formula & space group & case & experimental value & functional & remark & result \\
\hline
Ga8Se5S3 & #156 & -1% biaxial strain in the (0001) plane & - & PBEsol+D3(BJ) & - & energy relative to the unstrained cell 2.018 meV/atom; mean in-plane stress, positive in tension -1.344 GPa \\
nickel orthosilicate & #227 & -1.5% uniaxial strain along [111] & Ni2SiO4 (Pnma): ordered moment 2.08 μB (for Ni, the larger of two sites' moments, at 2 K, by neutron diffraction, on a powder) & r²SCAN & - & hole mass (harmonic mean over directions) 1.356 m_e; largest spin moment on one atom 1.663 μB; energy relative to the unstrained cell 1.874 meV/atom; uniaxial stress, positive in tension -4.067 GPa \\
Sr2PdAl intermetallic & #160 & - & - & PBEsol & - & volume 33 Å³/atom \\
BaRu2AsP & #107 & - & - & PBEsol & - & lowest optical phonon at the zone centre (negative if imaginary) 82.07 cm⁻¹ \\
Nb6InSn intermetallic & #200 & - & - & PBEsol+DMFT & - & largest lasting moment of a d shell in the paramagnet 0.198 μB; largest instantaneous moment of a d shell 1.751 μB; mass enhancement of the quasiparticles 1.147 \\
CuPt2AgAl4 & Cmmm & - & - & PBEsol & - & density of states within about 0.2 eV of the Fermi level 0.260 states/eV per atom \\
TiNiSi2 & P4/mmm & - & - & PET-OMat-S (machine-learned potential) & - & formation energy -0.5 eV/atom \\
niobium monosulfide & #225 & - & - & MS-PBEl & - & density of states within about 0.2 eV of the Fermi level 0.898 states/eV per atom; mean Fermi velocity 7.242 10⁵ m/s; energy relative to the NiAs type structure 509.9 meV/atom \\
lanthanum lutetium bismuth antimonide La3LuBiSb3 & #38 & - & - & r²SCAN & - & density of states within about 0.2 eV of the Fermi level 0.090 states/eV per atom \\
PtRhNiAl3 & P4mm & +2.4% uniaxial strain along [110] & - & r2SCAN+rVV10 & - & volume 13 Å³/atom \\
cadmium aluminate & #74 & +1.5% biaxial strain in the (001) plane & - & r2SCAN+SOC & - & hole mass (harmonic mean over directions) 1.112 m_e; energy relative to the unstrained cell 3.949 meV/atom; mean in-plane stress, positive in tension 3.896 GPa \\
W3Mo3Pt2 & P-4m2 & -2.4% biaxial strain in the (001) plane & - & PET-OMat-S (machine-learned potential) & - & energy relative to the unstrained cell 14.07 meV/atom; mean in-plane stress, positive in tension -6.675 GPa \\
lithium tantalum oxide Li2TaO3 & #71 & - & - & BLYP & doubtful: it includes the strain energy of another functional's geometry & formation energy -2.6 eV/atom \\
NaWF6 & Fm-3m & - & - & r²SCAN & - & theoretical band gap 0.0 eV \\
TaAg8 intermetallic & #139 & - & - & TM & doubtful: it includes the strain energy of another functional's geometry & formation energy 0.2 eV/atom \\
Zr2CoSi2 & C2/m & -0.75% uniaxial strain along [001] & - & r²SCAN & - & longest distance from Co to its first shell of neighbours 2.399 Å; mean transverse strain 0.188 % \\
Y4Hf3Ti3O18 & Cm & - & - & r²SCAN & - & formation energy -3.7 eV/atom \\
Pt2RuAl4 intermetallic & #160 & on the lattice of Ni2RuAl4 & - & HISS & - & theoretical band gap 0.0 eV \\
SnZr3S4Se4 & P3m1 & - & - & HSE06+D3(BJ) & doubtful & theoretical band gap 0.3 eV \\
Cs2SnCl4I2 & #139 & - & - & PET-MAD-S 1.6+D3(BJ) (machine-learned potential) & - & shear modulus (Hill average) 7.73 GPa; Young's modulus (Hill average) 19.64 GPa; elastic constant C11 25.69 GPa; elastic constant C12 7.93 GPa; elastic constant C13 11.18 GPa; elastic constant C33 17.47 GPa \\
Si6CSn4Ge & P1 & - & - & PET-MAD-S 1.6 (machine-learned potential) & - & volume 22 Å³/atom \\
La7O5F11 & C2 & - & - & r²SCAN & - & hole mass (harmonic mean over directions) 5.257 m_e \\
Cs2Cd2SbBi & #99 & - & - & HSE06 & - & density of states within about 0.2 eV of the Fermi level 0.053 states/eV per atom \\
WCu2Al intermetallic & #123 & - & - & AM05 & - & lowest optical phonon at the zone centre (negative if imaginary) 133.8 cm⁻¹ \\